DFT results

Compound & Space group & System & Method & Mean electron effective mass [m_e] & measured \\
\hline
Mg5O4(OH)F & P-3m1 & - & r2SCAN+rVV10, without spin-orbit coupling, over all directions & 0.71 & - \\
BaMg3Ga2Ge2O10Cl2 & P21/m & - & HSE06 with spin-orbit coupling where it matters, over all directions & 0.38 & - \\
In1 Te2 Y1 & R-3m & carriers: both & HSE06 with spin-orbit coupling where it matters, over all directions & 0.52 & - \\
Li5 Mg1 Na1 Te4 & P21/m & - & r2SCAN, over all directions & 0.48 & - \\
α-Ga2O3 & - & - & HSE06 with spin-orbit coupling where it matters & 0.26 & Ga2O3 (alpha (corundum, rhombohedral), R-3c): electron mass = 0.316 m_e (film, along c, infrared ellipsometry) \\
α-Al2O3 & - & - & r2SCAN, without spin-orbit coupling, over all directions & 0.40 & - \\
F4 In1 O16 S4 Tl3 & P-1 & - & r2SCAN+rVV10 & 0.84 & - \\
Sc2Ge2O7 & Fd-3m & carriers: electrons & HSE06 with spin-orbit coupling where it matters, over all directions & 1.96 & - \\
Mg2 O3 Zn1 & C2/m & - & r2SCAN, without spin-orbit coupling, over all directions & 0.33 & - \\
O9 Sr3 W2 & C2/c & - & HSE06 with spin-orbit coupling where it matters, over all directions & 1.36 & - \\
Lu4 O12 Sn3 & P-1 & carriers: electrons & HSE06 with spin-orbit coupling where it matters, over all directions & 0.39 & - \\
O8 S2 Sn1 & P21/c & carriers: electrons & HSE06 with spin-orbit coupling where it matters, over all directions & 0.45 & - \\